Simulation summary

HSE06 run on trigonal ZrSnS₄ in P3̄m1 finished: theoretical minimum vertical band gap = 2.368 eV
HSE06 run on 6H-SiC in P63mc, -0.8% biaxial strain in the (0001) plane finished: theoretical minimum vertical band gap = 4.162 eV [lab value: unstrained SiC (3C, F-43m): smallest direct gap 6.0 eV (298 K)]
PBEsol run on hexagonal WS₂ in P6₃/mmc, lattice parameters set to WSe₂ values finished: theoretical minimum vertical band gap = 1.285 eV [lab value: WS2 (P63/mmc): smallest direct gap 1.97 eV (roughly, as the A exciton's energy, at an unstated temperature, by spectroscopic ellipsometry, on exfoliated multilayer flakes)]
GW (G0W0 from PBE) run on cubic perovskite MgSnO₃ finished: theoretical minimum vertical band gap = 3.203 eV
HSE06@PBE run on trigonal MgZn₅O₆ in P3m1, under biaxial strain of -1% in the (0001) plane finished: theoretical minimum vertical band gap = 2.803 eV
HSE06@PBE run on MgCd7S6Se2 in P3m1 finished: theoretical minimum vertical band gap = 1.635 eV
PBE0@PBE run on h-BN, applied [11̄00]–[112̄0] shear of +2.25% finished: theoretical minimum vertical band gap = 5.549 eV [lab value: BN (hexagonal (h-BN), P63/mmc): smallest direct gap 6.45 eV (film, doped, 300 K, photocurrent excitation spectroscopy)]
WC run on Sc2O3 in R3m, +0.5% uniaxial strain along [1-100] finished: theoretical minimum vertical band gap = 3.539 eV [lab value: unstrained Sc2O3 (Ia-3): band gap 6.0 eV (approximate)]
SCAN run on CaCl2 in P42/mnm finished: theoretical minimum vertical band gap = 5.929 eV [lab value: CaCl2 (Pnnm): band gap 10.5 eV (single crystal, XPS and quantum yield)]
PBE0 run on monoclinic PbGeSSe in Pm finished: theoretical minimum vertical band gap = 1.852 eV
HSE06@PBE run on monoclinic Mo₄S₃Se₅ in Pm finished: theoretical minimum vertical band gap = 1.604 eV
HSE06@PBE run on monoclinic Al₂GeSiO₇ in Cm, under biaxial strain of -0.5% in the (001) plane finished: theoretical minimum vertical band gap = 5.313 eV